Calculated properties

- CaMoO₃ (space group Cmcm, No. 63), (001) plane strained biaxially by -4.5%: PBEsol atomic volume 10.3 Å³/atom [expt.: unstrained CaMoO3 (Pnma): volume = 11.84 Å³/atom (diffraction)]
- rutile TiO₂: AM05 atomic volume 10.3 Å³/atom [expt.: volume = 10.41 Å³/atom (diffraction)]